First-principles data

Calculations on Al2Fe5Cr (I4/mmm) with DFT (r2SCAN) (remark: doubtful: it relaxed to a cell whose proportions differ from the given one's by over 8%) yield a magnetic moment per atom of 1.52 μ_B/atom.
Calculations on ZrCuNaSe3 (Cmcm) with DFT (PBEsol) yield an enthalpy of formation of -1.07 eV/atom.
Experimentally, La2Si2O7 (P-1) has a volume of 13.17 Å³/atom (diffraction). Calculations on H-type La2Si2O7 (P-1) with DFT (PBEsol) yield a volume of 13.0 A^3/atom.
Calculations on Pd5Pt2Mn3 (P4/mmm) with DFT (PBEsol) yield a N(E) within ~0.2 eV of E_F of 0.824 states/eV per atom, a spin polarization around the Fermi energy of 3.85 % and a largest atomic spin magnetic moment of 3.784 Bohr magnetons.
Calculations on Ir2CoMn13 (P4/mmm) with MACE-MPA-0 (machine-learned potential) yield an enthalpy of formation of -0.11 eV/atom.
With DFT (r2SCAN), we obtain for FeMn3Co4 (Im-3m) a lowest Γ-point phonon frequency excluding acoustic modes (imaginary reported as negative) of 187.6 cm⁻¹.
With rSCAN, we obtain for Mo2W2Se3Te5 (P3m1) (-3% biaxial strain in the (0001) plane) a m_e* of 0.47 m_0.
When Cd0.75Hg0.25Te (alloy, F-43m) is measured, the optical gap is 1.03 eV (film, electrodeposited, annealed at 300 C, optical absorption). Calculations on Cd3HgTe4 (Pmm2) with hybrid DFT (HSE06) yield a calculated band gap of 1.06 eV.